1. AgAlS2 [P3m1, No. 156]: PET-MAD-S 1.6 (machine-learned potential) volume per atom 18.4 Å³/atom; vs observed: volume 18.14 Å³/atom (diffraction)
2. L11 PtCu: GGA-PBE volume per atom 13.9 Å³/atom
3. SnHfTi2O8 [P3m1, No. 156]: GGA-PBEsol volume per atom 26.7 Å³/atom
4. vacancy-ordered double perovskite Rb2PtCl6 [Fm-3m, No. 225]: r²SCAN volume per atom 27.5 Å³/atom; vs observed: volume 26.82 Å³/atom (diffraction)
5. CuAl7 [Cmmm]: GGA-PBE volume per atom 15.9 Å³/atom
6. ordered SnS0.5Se1.5 [Pm, No. 6]: PBE+D3(BJ) volume per atom 24.8 Å³/atom
7. In4Ga4S3Se5 [Pm, No. 6]: r2SCAN+rVV10 volume per atom 26.0 Å³/atom
8. ordered PtGe0.125Si0.875 [Pm, No. 6]: PET-MAD-S 1.6 (machine-learned potential) volume per atom 15.3 Å³/atom
9. GeO2 [P6422]: GGA-PBE volume per atom 16.9 Å³/atom; vs observed: GeO2 (P42/mnm): volume 9.21 Å³/atom (diffraction)
10. In4Te2SeS [Pm, No. 6]: PBE+D3(BJ) volume per atom 31.6 Å³/atom
11. Sn3S5Se [Cm, No. 8]: PBE+D3(BJ) volume per atom 23.1 Å³/atom
12. hexagonal Ta2N [P-31m, No. 162]: PET-OMAD-S (machine-learned potential) volume per atom 13.1 Å³/atom
13. ordered In0.75Al0.25N [Pmc21, No. 26]: GGA-PBE volume per atom 14.5 Å³/atom
14. Ni2Cu3 [C2/m, No. 12]: EAM (force field) volume per atom 11.5 Å³/atom
15. ZnCdF4 [Cmmm]: GGA-PBEsol volume per atom 13.5 Å³/atom
16. fcc La [Fm-3m, No. 225]: GGA-PBEsol volume per atom 34.1 Å³/atom; vs observed: volume 37.30 Å³/atom (diffraction)